Compound & Symmetry & System & Functional & Remark & Result & lab value \\
\hline
orthorhombic Ag$_{2}$AuCl$_{3}$ & Cmcm, orthorhombic & - & SevenNet-0 (machine-learned potential) & doubtful: it relaxed to a cell whose proportions differ from the given one's by over 8%; without LO-TO splitting & maximum zone-center phonon frequency (no LO-TO splitting) 218 cm^-1 & - \\
OsSnTe & Pmn21 & - & PBEsol & - & enthalpy of formation 0.0 eV atom⁻¹ & - \\
MgHgZnS3 & P3m1 & -1.6% biaxial strain in the (0001) plane & GW (G0W0@PBE) & - & calculated minimum direct band gap 1.598 eV & - \\
ZnP4 & P41212 & +2.4% uniaxial strain along [100] & PBEsol & doubtful & CBM effective mass 0.54 mₑ & - \\
orthorhombic La$_{2}$MoN$_{6}$W & Pmm2, orthorhombic & under uniaxial strain of +2.4% in the [010] direction & r2SCAN+rVV10 & - & average DOS within approximately ±0.2 eV of the Fermi level 0.086 states/eV per atom; total energy per atom referenced to zero strain 4.968 meV atom⁻¹; uniaxial stress σ (positive in tension) 5.329 GPa & - \\
FeAg & Cmmm & - & PBEsol & - & average volume per atom 14 Å³/atom & - \\
trigonal Cd$_{2}$Hg$_{2}$S$_{3}$Se & P3m1, trigonal & +2% (10$\bar{1}$0) biaxial strain & Stillinger-Weber (force field) & - & minimum optical phonon frequency ω$_{min}$ at the Γ point (imaginary modes negative) 43.12 cm^-1 & - \\
ε-FeSi-type nickel monosilicide & - & - & PBEsol & - & unit-cell parameter a 4.469 Å; crystallographic density D$_{x}$ 6.457 g/cm3; average nearest-neighbour interatomic distance 2.342 Å & NiSi (Pnma): density = 5.92 g/cm³ \\
orthorhombic Al$_{5}$CoNi$_{2}$Ru & Pmm2, orthorhombic & - & SevenNet-0 (machine-learned potential) & - & average volume per atom 15 Å³/atom & - \\
orthorhombic TaW & Cmmm, orthorhombic & - & PBEsol & - & average DOS within approximately ±0.2 eV of the Fermi level 0.743 states/eV per atom; ⟨v$_{F}$⟩ 6.527 10⁵ m/s & - \\
GeS$_{2}$Se$_{2}$Sn & - & two-dimensional crystal, in the ZrSnS$_{2}$Se$_{2}$ lattice & PBEsol & - & electron affinity 5.8 eV & - \\
SnGeTe2 & P2/m & P2/m order & SevenNet-l3i5 (machine-learned potential) & - & average volume per atom 30 Å³/atom & - \\
tetragonal PbSnTe$_{2}$ & P4/mmm, tetragonal & - & r2SCAN & - & calculated electronic band gap 0.2 eV & - \\
strontium acetylide-I & - & - & PBE & - & average volume per atom 19 Å³/atom & volume = 19.09 Å³/atom (diffraction) \\
cubic Pb$_{4}$SeTe$_{3}$ & Pm$\bar{3}$m, cubic & under uniaxial strain of +2% in the [110] direction & GFN1-xTB (tight binding) & - & total energy per atom referenced to zero strain 1.905 meV atom⁻¹; uniaxial stress σ (positive in tension) 1.098 GPa & - \\
trigonal Cd$_{2}$S$_{3}$SeZn$_{2}$ & P3m1, trigonal & under uniaxial strain of +1.2% in the [1$\bar{1}$00] direction & PBE+D3 & - & directionally averaged hole effective mass (harmonic mean) 0.382 mₑ & - \\